| formula | symmetry | method | remark | result | expt. |
|---|---|---|---|---|---|
| HgGa₂Se₃ | P2₁/m | Boltzmann equation in the hybrid HSE06+D3 | relaxed again to a volume 11% smaller than its try's | mean relative phonon linewidth at 300 K (BTE, HSE06) 9.50 % | - |
| ordered In₀.₅Ga₀.₅N | I-42d | r2SCANh | - | formation energy from the elements -0.35 eV per atom | - |
| Ca₃Ta₂O₈ | I4₁/a | Boltzmann equation in r2SCAN | - | ratio of coherence conductivity κc to total lattice thermal conductivity κL at 300 K (BTE with the r2SCAN functional) 35.66 %; mean phonon Γ/ω at 300 K (r2SCAN BTE) 3.54 % | - |
| Al5O6(BO3) | Cmc21 | r2SCAN | - | static dielectric constant 6.5 | - |
| NaFeW₂O₈ | P2/c | r2SCAN+U | - | largest atomic magnetic moment 3.96 Bohr magnetons; magnetization 0.00 T; energy of the lowest non-ferromagnetic order relative to the ferromagnetic state -1 meV per magnetic atom | ordered moment = 4.5 μB (single crystal, for Fe, 1.6 K, single-crystal neutron diffraction) |
| Zr₃Ni₄Ge₄ | Immm | r2SCAN | - | minimum over directions of the phonon-limited resistivity ρ at 300 K (r2SCAN, with SOC correction if any) 28.07 uOhm cm | - |
| 3R-NbSe2 | R3m | vdW-DF3-opt2 | - | magnetic moment 0.00 μ_B/atom | - |
| Rb3DyV2O8 | P-3m1 | r2SCAN | - | volume per atom 17.4 Å³/atom | - |